First-principles data

Formula	Symmetry	Case	Theory	V/N [Å^3/atom]	experiment
WO₃	P6₃cm	-	HSEsol	14.7	WO3 (P21/c): volume 13.24 Å³/atom (diffraction)
AuGa3O6	P2/m	-	r²SCAN	12.3	-
KOsBeH₇	P2₁	-	r²SCAN	11.2	-
Sc2V2O7	Fd-3m	-	r²SCAN	10.3	-
BiRuO₅	P1̄	non-spin-polarized	r²SCAN+rVV10	12.3	-
Ru₅B₂	P6₃/mmc	-	r²SCAN	11.6	-
Sc₁₁Ag₁₅Ge₂₁	Pmm2	non-spin-polarized	r²SCAN	19.3	-
SrF₂	P4/nmm	-	r²SCAN	15.0	SrF2 (Fm-3m): volume 16.26 Å³/atom (diffraction)
LiBiSe₂	P3m1	-	r²SCAN+rVV10	26.1	-
ZrMnNi₂Ga₂	P3̄m1	-	r²SCAN	14.8	-
Zr₃Nb₄N₈	Cm	-	r²SCAN	11.8	-
Mg₁₀MnBi₆Te₂	Pm	-	r²SCAN+rVV10	28.5	-
TiAlAs2	Pmn21	-	r²SCAN+rVV10	20.1	-
LiSrCuO₂	Cm	-	r²SCAN	13.8	-
TeSeO	P2₁/c	-	r²SCAN+rVV10	21.8	-
NiFe₂Se₃	Cmme	-	r²SCAN+rVV10	19.9	-
Ba₂MnTaO₆	I4/mmm	-	HSE	13.4	-
CdZn₂TeSe₂	Cc	-	r²SCAN+rVV10	26.1	-
La₅Rh₃Se₂	P3̄m1	-	r²SCAN	27.1	-
LuFe	Cmcm	-	r²SCAN	20.0	-
GaSn₂Sb	R3m	-	r²SCAN+rVV10	31.8	-
Ni₂Mo₃O₈	P6₃mc	-	r²SCAN	10.8	-
Ac₂O₂Se	P6₃/mmc	-	r²SCAN+rVV10	22.9	-
K₃SrF₅	P2₁/c	-	r²SCAN	18.0	-